DFT results

crystal	space group	functional	result	measured
Cs3SnTe3	C2/c	r2SCAN+rVV10	ρ 4.67 g/cm³; energy above the convex hull of competing phases -102 meV per atom; energy of cohesion 2.97 eV/atom	Cs3SnTe3 (monoclinic): density 4.695 g/cm³ (single crystal, 223 K, calculated from lattice parameters, X-ray)
Cu2NiTeO6	I212121	r2SCANh	E_g (r2SCANh) 2.38 eV; E_g,dir − E_g (r2SCANh) 0.04 eV	-
O20Sn7Zr3	Cmmm	DFT (r2SCAN)	cell volume per atom 12.4 Å3/atom	-
CoHf6Sb2	P-62m	DFT (r2SCAN)	bulk modulus B 134 GPa	-
Ag2HgGeTe4	I-4	hybrid DFT (HSE06)	computed minimum direct energy gap 0.55 eV; bandgap calculated with spin–orbit coupling (SOC) 0.28 eV	-
BCo4Y	P6/mmm	DFT (r2SCAN)	ρ 7.55 g/cm³; energy above the convex hull of competing phases 64 meV per atom; energy of cohesion 5.05 eV/atom	-
HoPO4	I41/amd	r2SCAN+rVV10	ρ 6.17 g/cm³; energy above the convex hull of competing phases -216 meV per atom	-
Gd4O4Se4Ti	C2/m	DFT (r2SCAN)	cell volume per atom 19.7 Å3/atom	volume 19.56 Å³/atom (diffraction)